## post-perovskite calcium iridate
r2SCAN results
remark: the magnetic order is undecided
site magnetic moment (max.): 0.41 μB
spontaneous magnetization: 0.00 T
magnitude of the spin polarization at the Fermi level: 0.00 %
energy change from FM to the most stable non-FM ordering: -2 meV per magnetic atom
lab value: saturation moment per atom = 0.008 μB (polycrystal, 5 K, SQUID magnetometry)